| formula | symmetry | system | functional | remark | result | experiment |
|---|---|---|---|---|---|---|
| EuGe2-type CaSi2 | P-3m1 | -2.25% biaxial strain in the (11-20) plane | DFT-PBEsol | - | volume 20 Å^3/atom | unstrained CaSi2 (P-3m1): volume 22.25 Å³/atom (diffraction) |
| orthorhombic SRO | #63 | - | DFT-r2SCAN | - | calculated electronic band gap 0.0 eV | SrRuO3 (Pnma): band gap 0 eV (a metal, no gap) |
| rhombohedral AlCu2Ir | #160 | at a pressure of 7.5 GPa | DFT-r2SCAN | - | volume change -3.444 % | - |
| rhombohedral AlInS3 | #155 | - | DFT-PBEsol | - | calculated E_g (direct) 1.713 eV | - |
| hexagonal ordered CrP0.5As0.5 | #187 | - | PET-OMat-S (machine-learned potential) | - | volume 15 Å^3/atom | - |
| cesium silver antimony chloride double perovskite | - | - | DFT-PBEsol | - | volume 29 Å^3/atom | volume 30.32 Å³/atom (213 K, diffraction) |
| trigonal C3GeSi3Sn | #156 | +2.4% (11-20) biaxial strain | DFT-r2SCAN | - | DOS near E_F (about ±0.2 eV) 0.140 states/eV per atom | - |
| trigonal Al2Ni | #164 | +1.5% biaxial strain in (0001), no Poisson relaxation | DFT-r2SCAN | - | DOS near E_F (about ±0.2 eV) 0.401 states/eV per atom; energy difference ΔE with respect to the unstrained lattice 5.423 meV/atom; direction-averaged in-plane stress σ_ip (positive for tension) 4.221 GPa | - |
| tetragonal BaO6SrZr2 | #123 | -1.6% (110) biaxial strain | DFT-PBE | - | volume 15 Å^3/atom | - |
| ordered W0.5Mo0.5S2 | - | two-dimensional crystal, in-plane ε_xx = ε_yy = +2% | DFT-r2SCAN | - | lowest zone-centre optic mode frequency (negative when imaginary) 140.2 cm^-1 | - |
| orthorhombic BeSeTeZn | #25 | - | PBE+D3(BJ) | - | cell length a 3.932 Å; b-axis length 3.959 Å; c 5.720 Å; crystal density 5.241 g/cm3; average distance from each atom to its closest neighbor 2.467 Å; minimum first-shell distance around Se 2.430 Å | - |
| LiSbS2 | R-3m | - | DFT-PBEsol | - | calculated electronic band gap 0.9 eV | - |
| rhombohedral silver bismuth sulfide | #166 | +3.6% strain along [11-20], no Poisson relaxation | DFT-PBEsol | without LO-TO splitting | maximum zone-center phonon frequency (no LO-TO splitting) 239 cm^-1 | - |
| tetragonal BaO2Sn | #99 | constrained to the PbSnO2 lattice | rev-vdW-DF2 | - | elastic stiffness c11 91.97 GPa; elastic stiffness c12 116.1 GPa; elastic stiffness c13 45.55 GPa; elastic stiffness c33 38.91 GPa; elastic stiffness c44 37.02 GPa | - |
| YBiV2O8 | I-4 | - | RPBE | doubtful: it includes the strain energy of another functional's geometry | ΔE_f -2.3 eV atom⁻¹ | - |
| monoclinic Mg5O6Zn | #12 | - | DFT-r2SCAN | doubtful: it includes the strain energy of another functional's geometry | ΔE_f -2.8 eV atom⁻¹ | - |